According to HSE06 hybrid DFT, hexagonal holmium sesquioxide (remark: not the ground state) has a theoretical band gap of 5.64 eV. In the lab, Ho2O3 (Ia-3) shows a band gap of 5.3 eV.
At the HISS level, Co1 Ge1 Mg1 (P4/nmm) shows a theoretical band gap of 0.00 eV.
According to DFT (PBEsol), a (110)-oriented Ca2 Ga6 Zn1 surface (C2/m) (15.1 Å thick) has a theoretical band gap of 0.00 eV.
At the HISS+SOC level, Mo3WSe6S2 (Cm) shows a theoretical band gap of 1.37 eV.
According to HSE06 hybrid DFT, a (112̄0)-oriented B2 Ga3 N1 P4 surface (R3m) (3.4 Å thick) has a theoretical band gap of 2.64 eV.
At the r2SCAN+D3(BJ) level, a nanosheet of Cl6 Mg1 V2 (C2/m) (2 ML) (remark: not the ground state) shows a theoretical band gap of 2.42 eV.
At the HISS level, a (010)-oriented Ag1 Cu3 Ru2 surface (Amm2) (3.8 Å thick) shows a theoretical band gap of 0.00 eV.
At the HSE06 hybrid DFT level, a (010)-oriented Ag2 Al2 Cu1 surface (Imm2) (5.6 Å thick) shows a theoretical band gap of 0.00 eV.
According to r2SCAN meta-GGA, Ba2Ag2Al2Ga3Sn (C2) has a theoretical band gap of 0.00 eV.
At the HSE06 hybrid DFT level, a (110)-oriented Fe1 Ti2 surface (I4/mmm) (6.3 Å thick) shows a theoretical band gap of 0.00 eV.
At the sX-LDA level, a (112̄0)-oriented Al1 In4 P4 Sb1 surface (Cm) (8.4 Å thick) shows a theoretical band gap of 1.40 eV.
According to HISS, the (110) surface of Hf2NbGa (P4/mmm) (4.9 Å film) has a theoretical band gap of 0.00 eV.
According to HSE06 hybrid DFT, Ni1 P2 Y1 (I4̄m2) has a theoretical band gap of 0.00 eV.
According to rVV10, a sheet of As (P-3m1) (4 layers) has a theoretical band gap of 0.00 eV. As measured, bulk As (amorphous) has a band gap of 1.18 eV (300 K).
According to HSEsol, the (11-20) surface of Pb3Sn2Se2Te3 (R3m) (4.4 Å film) has a theoretical band gap of 1.69 eV.
According to DFT-LDA, Ca1 Hg1 O2 (P6₃/mmc) has a theoretical band gap of 2.24 eV.
At the BEEF-vdW level, the (100) surface of WPtCu (P4/nmm) (4.1 Å film) shows a theoretical band gap of 0.00 eV.
According to HISS, a nanosheet of Hf2 Se4 Te2 Ti1 (C2/m) (2 ML) (remark: doubtful) has a theoretical band gap of 0.25 eV.
According to HISS, a (101)-oriented Ge2 Ni2 Sr1 surface (I4/mmm) (7.6 Å thick) has a theoretical band gap of 0.00 eV. In the lab, bulk Ge2 Ni2 Sr1 (ThCr2Si2 type, I4/mmm) shows a band gap of 0 eV (a metal, no gap).
At the HSE06 hybrid DFT level, a (001)-oriented As2 Ba1 P1 surface (C2/m) (4.5 Å thick) shows a theoretical band gap of 0.79 eV.
At the DFT (PBEsol) level, a (101)-oriented Pd2 Ti3 surface (P4/mmm) (5.6 Å thick) shows a theoretical band gap of 0.00 eV.
According to HSE03, trinickel silicide (I4/mmm) has a theoretical band gap of 0.00 eV. In the lab, Ni3Si (Pm-3m) shows a band gap of 0 eV (metallic, no gap).
According to r2SCAN+SOC, the (101) surface of VPt4 (I4/m) (9.8 Å film) has a theoretical band gap of 0.00 eV.
At the HISS level, Ir1 Mo1 Ru5 W1 (Amm2) shows a theoretical band gap of 0.00 eV.
At the r2SCAN+D3(BJ) level, cristobalite-type germanium(IV) oxide (P4₁2₁2) shows a theoretical band gap of 4.15 eV. Experimentally, GeO2 (amorphous) has an optical gap of 5.6 eV (absorption edge, fused glass).
At the HSE06 hybrid DFT level, the (100) surface of Zr2TiN2 (C2/m) (9.2 Å film) shows a theoretical band gap of 0.00 eV.
At the HISS+SOC level, a (001)-oriented Cs1 K1 O1 surface (C2/m) (13.5 Å thick) shows a theoretical band gap of 1.84 eV.
At the HISS level, a (112̄0)-oriented Hf1 La2 Mg1 O6 surface (R3̄) (5.7 Å thick) shows a theoretical band gap of 5.52 eV.
According to rev-vdW-DF2, a nanosheet of manganese disulphide (R3̄m) (2 ML) has a theoretical band gap of 0.00 eV. When bulk MnS2 (Pa-3) is measured, the band gap is 2.0 eV (approximate value quoted from Zhou et al.).
At the HISS level, ordered InTe₀.₅S₀.₅ (Ima2) shows a theoretical band gap of 0.47 eV.
According to DFT (PBEsol), In3Se3S (R-3m) has a theoretical band gap of 0.00 eV.
According to DFT (PBEsol), Cu2 Mo1 Pt3 (P4/mmm) has a theoretical band gap of 0.00 eV.